Simulation summary

Formula; Symmetry; observed; Theory; Result
Lu₂S₂Se; Immm; -; PET-MAD-S 1.6 (machine-learned potential); average volume per atom 25.5 Å³ per atom
barium metal-I; -; volume 63.44 Å³/atom (300 K, diffraction); HSE06 hybrid DFT; average volume per atom 66.8 Å³ per atom
Na₂AgInSe₂; P6̄m2; -; DFT (PBEsol); lowest ω_opt(Γ) (< 0 if imaginary) -47.44 cm⁻¹
Sr₂As₂O₂TeSe₂; C2/m; -; r2SCAN meta-GGA; ΔHf -1.52 eV atom⁻¹